Computed values

At the HSE06 level, RhPt2Zn (P4/mmm) shows a wavenumber of the lowest-lying optical phonon at the Brillouin zone centre (negative if imaginary) of 111.4 cm⁻¹. At the r²SCAN level, AlBNP (Pmm2) (biaxial ε∥ = -3%, (010) plane) (remark: without LO-TO splitting) shows a highest phonon wavenumber at q = 0 (without LO–TO splitting) of 832 cm⁻¹. According to AM05, ScPtZn (I4mm) has a D(E) averaged from about 0.2 eV below to about 0.2 eV above EF of 0.371 states/eV per atom and a mean magnitude of the group velocity on the Fermi surface of 4.766 10⁵ m/s. According to LDA, InGa4BP6 (P3m1) (remark: doubtful: it includes the strain energy of another functional's geometry) has a formation energy per atom of -0.2 eV per atom. According to GGA-PBEsol, CrCu5 (Cmmm) (remark: not the ground state; without LO-TO splitting) has a highest phonon wavenumber at q = 0 (without LO–TO splitting) of 269 cm⁻¹. According to r²SCAN, Pt3Ag (P4/mmm) has a product of resistivity and electron mean free path in the ab plane of 5.486 10⁻¹⁶ Ω m² and a ρλ figure of merit for c-axis transport of 9.818 10⁻¹⁶ Ω m². At the GGA-PBEsol level, Zn2PN3 (Cmc21) (biaxial ε∥ = -1%, (010) plane) (remark: without LO-TO splitting) shows a highest phonon wavenumber at q = 0 (without LO–TO splitting) of 984 cm⁻¹. At the HSE06 level, VAl2W3 (P4/mmm) shows a wavenumber of the lowest-lying optical phonon at the Brillouin zone centre (negative if imaginary) of 105.2 cm⁻¹. According to ωB97X, Sc2SeS2 (Pm) has a calculated VBM–CBM gap of 6.7 eV. At the HSE06 level, SnSi11 (Pmm2) (fixed GeSi11 cell) shows a calculated Eg^dir of 0.769 eV. According to HSE06, Ag2Pb2S3 (C2/m) (remark: without LO-TO splitting) has a highest phonon wavenumber at q = 0 (without LO–TO splitting) of 266 cm⁻¹. According to GGA-PBEsol, Rb4OBrI (I4mm) has a wavenumber of the lowest-lying optical phonon at the Brillouin zone centre (negative if imaginary) of 23.69 cm⁻¹. At the rMS-RPBEl level, TiPdNi2Ge2 (P4mm) (remark: doubtful: it includes the strain energy of another functional's geometry) shows a formation energy per atom of -0.5 eV per atom. According to HSE06, MgZn3O4 (P-43m) (at 6 GPa) has a calculated VBM–CBM gap of 3.0 eV. As measured, MgZn3O4 (alloy, P63mc) has a band gap of 3.83 eV (film, optical absorption). According to r²SCAN, NaTlFe2Se4 (C2) (remark: doubtful: it relaxed to a cell whose proportions differ from the given one's by over 8%) has a maximum spin magnetic moment on a single atom of 3.395 μB. According to r²SCAN, Nb2MoS5Se (Cm) has a calculated VBM–CBM gap of 0.0 eV. At the GGA-PBEsol level, ScPt2Sn (P4/mmm) shows a wavenumber of the lowest-lying optical phonon at the Brillouin zone centre (negative if imaginary) of -34.42 cm⁻¹. At the GGA-PBEsol level, Sr3ZnAl3Si2 (P-62m) shows a volume of 22 A^3/atom. At the GGA-PBEsol level, Si7C (P-4m2) (biaxial ε∥ = +0.5%, (001) plane) shows a volume of 17 A^3/atom. According to revM06, BiGaO3 (Cm) has a calculated Eg^dir of 6.050 eV. At the r²SCAN+rVV10 level, Ni3Pd (Fmmm) shows a D(E) averaged from about 0.4 eV below to about 0.4 eV above EF of 1.174 states/eV per atom, a spin polarisation of the electronic states near the Fermi level of -76.04 % and a maximum spin magnetic moment on a single atom of 0.852 μB. According to WC, AgAlS2 (R-3m) (biaxial ε∥ = -1%, (0001) plane) has a volume of 19 A^3/atom. In experiments on unstrained AgAlS2 (P3m1), the volume is 18.14 Å³/atom (diffraction). At the HISS level, CaPb4Se2S3 (C2/m) shows a calculated VBM–CBM gap of 1.7 eV. At the r²SCAN-L level, Ba2MgCd3Ge4 (C222) (biaxial ε∥ = -1%, (001) plane) (remark: doubtful) shows a D(E) averaged from about 0.2 eV below to about 0.2 eV above EF of 0.273 states/eV per atom.